According to GGA-PBEsol, the thallium bismuth selenide TlBiSe2 (space group R-3m) (biaxially strained by -1.2% in the (0001) plane) has a strain energy E_s of 1.762 meV/atom and an average in-plane stress (tensile positive) of -0.810 GPa. Experiment gives PbCl2 (Pnma) a volume of 25.91 Å³/atom (diffraction). According to WC, the lead chloride PbCl2 (space group P42/mnm) has a mean atomic volume of 33 Å3/atom. According to PBE+D3(BJ), In2AlGaSSe3 (space group P3m1) (+1.6% uniaxial strain parallel to [1-100]) has a hole effective mass (harmonic mean over directions) of 0.224 m_0, a strain energy E_s of 1.354 meV/atom and a longitudinal stress in uniaxial tension (+) or compression (−) of 1.085 GPa. At the GGA-PBE level, BaMgTe2O7 (space group Ama2) shows an electron effective mass m* of 1.15 m_0.